| compound | space group | system | experiment | method | result |
|---|---|---|---|---|---|
| trigonal Ba3Fe2SnO9 | P-3m1 | - | - | r2SCAN | maximum local spin moment 3.411 Bohr magnetons |
| monoclinic In2VF6 | C2/m | antiferromagnetic order between adjacent (110) planes | - | BEEF-vdW | maximum local spin moment 1.048 Bohr magnetons |
| RbCrVCl6 | P-31c | +1.5% biaxial strain in the (0001) plane | - | WC | maximum local spin moment 3.021 Bohr magnetons |
| wolframite-type NiMoO4 | P2/c | -3% biaxial strain in the (001) plane, other dimensions held | unstrained NiMoO4 (C2/m): ordered moment = 1.62 μB (for Ni, 1.5 K, neutron powder diffraction) | HSE06 | maximum local spin moment 1.700 Bohr magnetons; E_strained − E_unstrained 24.71 meV atom⁻¹; average in-plane normal stress (+ tensile, − compressive) -12.96 GPa |